Nb₄Mo₃Ru (Pmmm, No. 47) | MACE-MPA-0 (machine-learned potential) | bulk modulus B: 256 GPa
TiRh₂ (Cmmm, No. 65), +1% biaxial strain parallel to (001), zero out-of-plane strain | PET-OMAD-S (machine-learned potential) | E_strain: 4.105 meV atom⁻¹ | ⟨σ_∥⟩ (tension positive): 4.598 GPa
ZnTe (zinc telluride) (R3̄m, No. 166) | HSE06+D3(BJ) | theoretical VBM–CBM gap: 1.70 eV [measured: ZnTe (F-43m): band gap = 2.39 eV (2 K)]
CdIn₂S₄ (cadmium thioindate) (I4̄2m, No. 121), shear strain of +3% between the [001] and [100] directions | DFT (PBEsol) | E_strain: 1.470 meV atom⁻¹ | shear stress σ_s: 0.629 GPa
wolframite-type indium orthovanadate (P2/c, No. 13), (001)-plane biaxial strain: +1.5% | DD-RSH-CAM | theoretical VBM–CBM gap: 3.97 eV
Ga₄Al₂N₄SbP (Cm, No. 8) | optB86b-vdW | N(E) within ~0.4 eV of E_F: 0.096 states/eV per atom
LaCuS₂ (P3m1, No. 156), at a pressure of 3 GPa | DFT (r2SCAN) | dilatation ΔV/V: -3.975 %
WMoRuPt (Pmmm) | DFT-LDA | N(E) within ~0.2 eV of E_F: 0.564 states/eV per atom | average Fermi velocity: 5.900 10⁵ m/s
PdSe₂F (C222₁, No. 20) | DFT (PBEsol) | θ_D^el: 180.3 K
hexagonal molybdenum monophosphide | mBEEF | (ρλ)_ab: 12.98 10⁻¹⁶ Ω m² | (ρλ)_c: 9.167 10⁻¹⁶ Ω m²
Ca₂SbPtN₂ (Pmmm, No. 47) | DFT (PBEsol) | volume per atom: 17.8 Å³ per atom
AgCuCdSnSeS3 (P1), -3% biaxial strain in the (010) plane | PET-MAD-S 1.6 (machine-learned potential) | lowest Γ-point phonon frequency excluding acoustic modes (imaginary reported as negative): 34.43 1/cm
Sc₃CoIrSn (I4/mmm, No. 139) | DFT (PBEsol) | N(E) within ~0.4 eV of E_F: 0.544 states/eV per atom | spin polarization near the Fermi level: 7.62 % | VRH shear modulus G: 45.49 GPa | Hill Young's modulus E_H: 119.0 GPa | max. Γ phonon freq. (computed cell): 298.2 1/cm | largest local spin magnetic moment μ_spin: 0.445 μ_B
MnAu5 (P-62m) | vdW-DF-cx | N(E) within ~0.2 eV of E_F: 0.442 states/eV per atom | spin polarization near the Fermi level: -32.03 % | largest local spin magnetic moment μ_spin: 3.946 μ_B
CsRb₂InI₆ (R3, No. 146) | PET-MAD-S 1.6+D3(BJ) (machine-learned potential) (remark: without LO-TO splitting) | highest optical phonon frequency at Γ: 132 1/cm
Ta₄Cr (I4/m, No. 87) | PET-OMat-S (machine-learned potential) | volume per atom: 17.0 Å³ per atom
Ti3GaC (Pm-3m) | DFT (r2SCAN) | N(E) within ~0.4 eV of E_F: 0.626 states/eV per atom
CaFe₂Si₂N (I4/mmm, No. 139) | MACE-MPA-0 (machine-learned potential) | volume per atom: 13.3 Å³ per atom
Al₃GaP₂AsSb (Pmm2, No. 25) | DFT (PBEsol) (remark: doubtful) | average ε_∞: 10.54 | orientationally averaged refractive index in the long-wavelength limit: 3.247
BaCa₂Br₆ (P3̄1m, No. 162) | PET-MAD-S 1.6 (machine-learned potential) | ΔH_f: -2.49 eV/atom
SnHfSi₂O₇ (C2, No. 5) | SevenNet-0 (machine-learned potential) | VRH shear modulus G: 57.55 GPa | Hill Young's modulus E_H: 148.8 GPa | ν_VRH: 0.293 | longitudinal sound speed in the polycrystalline material: 6.031 km s⁻¹ | polycrystalline shear wave velocity: 3.265 km s⁻¹ | θ_D^el: 461.2 K
cubic perovskite BaNbO₃ (Pm3̄m, No. 221), at a pressure of 15 GPa | DFT (r2SCAN) (remark: without LO-TO splitting) | highest optical phonon frequency at Γ: 626 1/cm
Lu3HfPd4 (Cm) | MGGAC | theoretical VBM–CBM gap: 0.00 eV
TiSi (P63/mmc) | vdW-DF-C09 | N(E) within ~0.2 eV of E_F: 0.571 states/eV per atom | average Fermi velocity: 4.912 10⁵ m/s
TaPd₆Al (P4/mmm, No. 123) | MACE-MPA-0 (machine-learned potential) | lowest Γ-point phonon frequency excluding acoustic modes (imaginary reported as negative): 97.42 1/cm
Ca₂RuN₂ (I4/mmm, No. 139) | DFT (PBEsol) | ΔH_f: -0.63 eV/atom
Al₇NP₃As₃ (R3m, No. 160) | DFT (r2SCAN) | harmonic mean of the directional hole effective masses: 0.348 m₀
LiY₂AuO₂Te₂ (P4̄m2, No. 115), +0.8% [100] uniaxial strain | DFT (PBEsol) (remark: without LO-TO splitting) | highest optical phonon frequency at Γ: 468 1/cm
rock-salt YAs (Fm-3m) | DFT (r2SCAN) | ν_VRH: 0.216 | longitudinal sound speed in the polycrystalline material: 5.354 km s⁻¹ | polycrystalline shear wave velocity: 3.221 km s⁻¹ | θ_D^el: 364.3 K
3R-niobium(IV) selenide (R3m, No. 160) | vdW-DF-cx | volume per atom: 21.5 Å³ per atom [measured: volume = 21.62 Å³/atom (diffraction)]
MnAg₂AuS₄ (I4̄2m, No. 121), (001)-plane biaxial strain: +1% | hybrid DFT (HSE06) | lowest Γ-point phonon frequency excluding acoustic modes (imaginary reported as negative): -28.56 1/cm
CdPb₃SSeTe₂ (Cm, No. 8) | DFT (PBEsol) | volume per atom: 30.2 Å³ per atom